Calculated properties

| Formula | Symmetry | System | Functional | Remark | Highest zone-center phonon [cm⁻¹] | lab value |
|---|---|---|---|---|---|---|
| chromium antimonate (CrSbO4) | Cmcm, no. 63 | - | PET-OMat-S+D3(BJ) (machine-learned potential) | not the ground state; without LO-TO splitting | 762 | - |
| Al2PtRh | P4/mmm, no. 123 | - | GGA-PBE | without LO-TO splitting | 373 | - |
| Sn2TlCsCl6 | P4/mmm, no. 123 | - | PET-OMat-S (machine-learned potential) | without LO-TO splitting | 223 | - |
| CuKH2O2 | Pm, no. 6 | - | SevenNet-0 (machine-learned potential) | without LO-TO splitting | 3697 | - |
| alpha-germanium telluride | R3m, no. 160 | - | rev-vdW-DF2 | without LO-TO splitting | 133 | highest zone-centre phonon = 127 cm⁻¹ (rhombohedral ferroelectric, Raman scattering) |
| TaTiSi2 | Pmm2, no. 25 | - | LDA | without LO-TO splitting | 428 | - |
| cubic BaZrO3 | Pm-3m | +2.4% uniaxial strain along [111], other dimensions held | PET-MAD-S 1.6 (machine-learned potential) | without LO-TO splitting | 466 | unstrained BaZrO3 (cubic perovskite, Pm-3m): highest zone-centre phonon = 516 cm⁻¹ (single crystal, infrared reflectivity with Kramers-Kronig analysis) |
| ordered W0.5Mo0.5Se2 | - | atomically thin sheet, biaxially strained in plane by +2% | Stillinger-Weber (force field) | without LO-TO splitting | 392 | - |